Calculated properties

Task: estimate the r2SCAN result for W5Si3 in I4/mcm.
Answer: shear modulus 136 GPa and modulus of elasticity in tension 353 GPa

Task: estimate the HSE06 result for In7YSe20 in Cm.
Answer: calculated energy gap including spin-orbit interaction 1.39 eV

Task: estimate the HSE06 result for ZrGe2 in Cmcm.
Answer: calculated energy gap 0.00 eV
Experimentally, it has a band gap of 0 eV (oC12 (ZrSi2), a metal, no gap).

Q: What does PBEsol give for Bi2Fe4O9 in Pbam (compare: mixture)?
A: The PBEsol equilibrium volume is 13.22 Å^3/atom, the PBEsol formation enthalpy ΔH_f at 0 K is -1.267 eV atom⁻¹ and the maximum local magnetic moment (PBEsol) is 3.44 μ_B.
Experimentally, it has a volume of 13.34 Å³/atom (diffraction).

Task: estimate the HSE06+D3 result for Bi4As2Te3 in P-3m1.
Answer: calculated minimum direct band gap 0.20 eV, calculated energy gap including spin-orbit interaction 0.00 eV, mass per unit volume 8.70 g cm⁻³ and E_hull (compound itself excluded from the hull) 23 meV per atom

Q: What does HSE06 give for In5As3Se3 in Cm?
A: The average volume per atom is 29.6 Å^3/atom.

Q: What does r2SCAN give for hcp Al(20-21) in P6_3/mmc?
A: The surface energy per unit area is 0.93 J/m2.
In the lab, Al (Fm-3m) shows a mean surface energy of 0.98 J/m².

Task: estimate the r2SCAN result for SnBa2 in Pnma.
Answer: magnetization M 0.00 μB per atom

Task: estimate the PBEsol result for Ir6La4O19 in I23.
Answer: mass per unit volume 9.17 g cm⁻³, E_hull (compound itself excluded from the hull) 24 meV per atom and density of states at the Fermi level 0.50 per eV per atom

Q: What does r²SCANh give for CoMn15Ca8Sb16 in Cm?
A: The enthalpy of formation is -0.71 eV atom⁻¹.

Task: estimate the r²SCAN+rVV10 result for ordered Ge0.125Si0.875 in P-43m.
Answer: magnetization M 0.00 μB per atom

Q: What does r2SCAN give for OsNb36Si23(110) in Pmm2?
A: The surface energy per unit area is 2.21 J/m2.

Task: estimate the HSE06 result for SnLiSbSe3 in P3m1.
Answer: calculated energy gap 0.37 eV

Task: estimate the r2SCAN result for V in C2/m (spin polarisation off).
Answer: mass per unit volume 2.19 g cm⁻³, cohesive energy per atom 3.69 eV atom⁻¹ and density of states at the Fermi level 1.157 per eV per atom
When V (Im-3m) is measured, the density is 6100 kg/m³ (at STP) and the cohesive energy is 5.3 eV per atom.

Task: estimate the r2SCAN result for Mg2NiIrO6 in R3.
Answer: bulk elastic modulus 163 GPa

Task: estimate the r2SCAN result for Hf3TaFe8 in P3m1.
Answer: magnetization M 1.27 μB per atom

Q: What does r²SCAN+U give for VZn2O4 in Imma?
A: The highest magnetic moment on any atom is 0.80 μ_B, the magnetization is 0.00 T and the E(lowest non-FM order) − E(FM) is -7 meV per magnetic atom.

Q: What does the study of a defect (r²SCAN, against HSE06's band edges) give for the P_S defect in Al2CS in I-42d?
A: The mid-gap defect formation energy in the most favourable chemical-potential limit is 1.47 eV.

Task: estimate the r2SCAN result for AgCu4Nd in F-43m.
Answer: mass per unit volume 9.07 g cm⁻³, E_hull (compound itself excluded from the hull) -13 meV per atom and density of states at the Fermi level 0.43 per eV per atom

Q: What does HSE06 give for Sc6TeO12 in R-3?
A: The calculated energy gap is 5.41 eV.

Task: estimate the HSE06 result for K2SiAs2 in Ibam.
Answer: calculated minimum direct band gap 2.08 eV

Q: What does r²SCAN+rVV10 give for beta-Mo2HfO8 in C2/c?
A: The magnetization M is 0.00 μB per atom.

Task: estimate the r2SCAN result for CdCuAgSiTe4 in I-4 (elements: metals).
Answer: lowest energy change on exchanging the positions of two dissimilar atoms 0.21 eV

Task: estimate the r²SCAN+rVV10 result for InZnAsSe in R3m.
Answer: enthalpy of formation -0.54 eV atom⁻¹